First-principles data

* SrGeCO in P3m1, #156: DFT-r2SCAN mean atomic volume 19.1 Å³/atom
* Pt3SSe5 in P3m1, #156, -1% uniaxial strain parallel to [11-20]: rev-vdW-DF2 mean atomic volume 20.9 Å³/atom
* TaNbMo3 in Cm, -1% uniaxial strain along [010]: PET-MAD-S 1.6 (machine-learned potential) mean atomic volume 16.5 Å³/atom
* W2MoGe3Si3 in I4mm, #107, biaxial ε_∥ = +1%, (001) plane: revTPSS mean atomic volume 14.3 Å³/atom
* Ru2Co2NiSi10 in R3m, #160, -1.5% uniaxial strain parallel to [0001]: SevenNet-0 (machine-learned potential) mean atomic volume 13.8 Å³/atom
* CsCuMoS4 in F-43m: PET-OMat-S (machine-learned potential) mean atomic volume 38.6 Å³/atom
* In4Se3S in P3m1, #156, P3m1 ordering, 17% unlike pairs: PET-OMAD-S+D3(BJ) (machine-learned potential) mean atomic volume 26.6 Å³/atom
* HfSnSe4 in Imma: MACE-MPA-0 (machine-learned potential) mean atomic volume 27.9 Å³/atom
* h-scandium nitride, input structure: wurtzite (B4): LAK mean atomic volume 13.8 Å³/atom; vs expt.: ScN (Fm-3m): volume 11.39 Å³/atom (diffraction)
* Ru2Pd3Si10 in I4/mmm, #139: PET-OMat-S (machine-learned potential) mean atomic volume 15.8 Å³/atom
* TiV2NbO8 in Pm, #6: PET-OMat-S (machine-learned potential) (remark: doubtful: it relaxed to a cell whose proportions differ from the given one's by over 8%) mean atomic volume 17.9 Å³/atom
* In2GaAlO4 in P-31m, -0.5% biaxial strain in the (0001) plane: PET-OMAD-S (machine-learned potential) mean atomic volume 12.2 Å³/atom
* Li2BiSbO6 in P4/m, #83, at p = 6 GPa: PET-MAD-S 1.6 (machine-learned potential) mean atomic volume 11.5 Å³/atom
* Sr2IrVO6 in I4/m, #87, biaxial ε_∥ = +1%, (110) plane: DFT-PBE mean atomic volume 12.2 Å³/atom
* Ca2Cr2O5 in Pbam: DFT-r2SCAN (remark: not the ground state) mean atomic volume 11.6 Å³/atom
* TiMo in Cmmm, #65: DFT-PBEsol mean atomic volume 15.5 Å³/atom
* LiRuN in P63mc: SevenNet-0 (machine-learned potential) mean atomic volume 12.7 Å³/atom
* SmAsO4 in I41/a, -3.6% uniaxial strain along [100]: DFT-PBEsol mean atomic volume 12.1 Å³/atom
* HZO in Cmmm, #65: MACE-MPA-0+D3(BJ) (machine-learned potential) mean atomic volume 12.9 Å³/atom
* stishovite (SiO2) in P42/mnm: PET-OMat-S (machine-learned potential) mean atomic volume 8.0 Å³/atom; vs expt.: volume 7.76 Å³/atom (diffraction)
* WTeMoO9 in Amm2, #38: DFT-PBE mean atomic volume 13.9 Å³/atom
* HfNbN2 in Pmmn, #59: PET-OMat-S (machine-learned potential) mean atomic volume 11.3 Å³/atom
* Fe2Co4PbSi in R-3m, #166: PET-OMat-S (machine-learned potential) mean atomic volume 12.7 Å³/atom
* vanadium pentasulfide in Pmmn, #59, at p = 1.5 GPa: DFT-PBE mean atomic volume 24.5 Å³/atom
* half-Heusler HfNiSi: DFT-PBE mean atomic volume 16.2 Å³/atom
* olivine magnesium orthosilicate, -1.6% uniaxial strain parallel to [100]: DFT-r2SCAN mean atomic volume 10.2 Å³/atom; vs expt.: unstrained Mg2SiO4 (Pnma): volume 10.36 Å³/atom (295 K, diffraction)
* face-centered cubic iridium: AM05 mean atomic volume 14.0 Å³/atom; vs expt.: volume 14.15 Å³/atom (diffraction)
* VGa3 in Pm-3n, #223, at p = 15 GPa: DFT-PBEsol (remark: not the ground state; doubtful) mean atomic volume 13.8 Å³/atom
* TiIrPb in P-62m, at 2 GPa: PET-OMat-S (machine-learned potential) mean atomic volume 19.0 Å³/atom
* CdZnSnO4 in Pmma, #51, +1.5% uniaxial strain parallel to [001]: SevenNet-l3i5 (machine-learned potential) mean atomic volume 13.5 Å³/atom
* SiSn in R3m, -2.25% uniaxial strain along [11-20]: DFT-PBE mean atomic volume 27.6 Å³/atom
* Pb2TiSnO6 in P4mm, #99: DFT-PBEsol mean atomic volume 13.0 Å³/atom